According to DFT (PBEsol), tetragonal cesium rubidium osmium oxide CsRbOsO4 (I-4) has an effective mass of electrons of 2.91 m_0.

At the DFT-LDA level, monoclinic silver gold sulfide AgAuS2(010) (C2/m) (5.4 Å thick film) (remark: doubtful: it includes the strain energy of another functional's geometry) shows a surface energy σ of 1.20 J/m².

According to r2SCAN+SOC, the (100) surface of TiVAl2 (I4/mmm) (5.8 Å film) (remark: doubtful: the cells may be in different spin or electronic states, so their differences needn't come from the stated change) has a D(E) averaged from about 0.2 eV below to about 0.2 eV above E_F of 0.549 states/eV per atom.

According to rVV10, monoclinic SnSSe (C2/c) has a calculated energy gap of 0.45 eV. As measured, SnSSe (alloy, P-3m1) has a band gap of 1.59 eV (nanostructure, diffuse reflectance).